Calculated properties

Mn2AuAl (Pmmm) was studied in PET-OMat-S (machine-learned potential), where its cell volume per atom equals 15 A^3/atom. Within RPBE, caesium graphite (Fddd) is found to have a cell volume per atom of 15 A^3/atom. ZrTaC2 (P4/mmm) was studied in PET-OMAD-S (machine-learned potential), where its cell volume per atom equals 12 A^3/atom. Fe2Mo (P63/mmc) (+1% uniaxial strain along [11-20]) was studied in CHGNet 0.3.0 (machine-learned potential), where its cell volume per atom equals 12 A^3/atom. MoTiSSe3 (P3m1) (at 3 GPa) was studied in rev-vdW-DF2, where its cell volume per atom equals 19 A^3/atom. ordered WSe0.5Te1.5 (P3m1) (-1.2% uniaxial strain along [11-20]) was studied in rev-vdW-DF2, where its cell volume per atom equals 24 A^3/atom. ordered Sc0.5In0.5N (R-3m) (-1.5% uniaxial strain along [0001]) was studied in MACE-MPA-0 (machine-learned potential), where its cell volume per atom equals 12 A^3/atom. Experiment gives Hf (P63/mmc) a volume of 22.35 Å³/atom (diffraction). face-centered cubic hafnium metal was studied in LAK, where its cell volume per atom equals 24 A^3/atom.